DFT results

Crystal  Symmetry  Case  experiment  Method  Remark  Result
orthorhombic Nb₅Co  Cmmm, No. 65  -  -  r2SCAN meta-GGA  -  net magnetic moment 0.0 μB/atom
rhombohedral Ca₃VO₄  R3̄m, No. 166  v(V)[0]  -  r²SCAN+U  -  change of the net moment by a vacancy 1 μB
orthorhombic SrLaSbS₄  Pnma, No. 62  -  -  r²SCAN+rVV10  -  density 4.52 g/cm³; energy above competing phases 13 meV/atom; cohesive energy 4.78 eV/atom
tetragonal Sr₅Sn₂O₉  P4₂/mnm, No. 136  (111) surface  -  r2SCAN meta-GGA  -  surface energy 1.1 J/m2
trigonal Cs₂LaTh₅O₁₁N  P3̄m1, No. 164  -  -  HSE06 hybrid DFT  -  formation energy -3.3 eV/atom
tetragonal NbPd₂  I4/mmm, No. 139  (001) surface  -  r2SCAN meta-GGA  -  surface energy 2.1 J/m2
tetragonal K₂HgGeSe₄  I4̄2m, No. 121  -  -  r²SCAN+rVV10  -  shear modulus 14 GPa; Young's modulus 37 GPa
Cs6TlPb5Br18  P-1  (01-1) surface  -  r²SCAN+rVV10  perhaps lowered by a distortion  surface energy 0.2 J/m2
Gd2Pt  Pnma  -  volume 25.52 Å³/atom (diffraction)  r2SCAN meta-GGA  -  volume 26 Å³/atom
trigonal LiAsTeO₆  P3̄1c, No. 163  (0001) surface  -  r2SCAN meta-GGA  may be polar  surface energy 1.0 J/m2
tetragonal Mn₄NiSb₄  I4/m, No. 87  -  -  r2SCAN meta-GGA  -  largest atomic moment 3.77 μB; magnetisation 0.00 T; size of the spin polarisation at Fermi level 0.00 %; lead of parallel spins over the best other order -48 meV per magnetic atom
monoclinic HgW₂Se₂S₂  Pm, No. 6  -  -  r2SCAN meta-GGA  -  energy of the cheapest swap of two unlike atoms 8.33 eV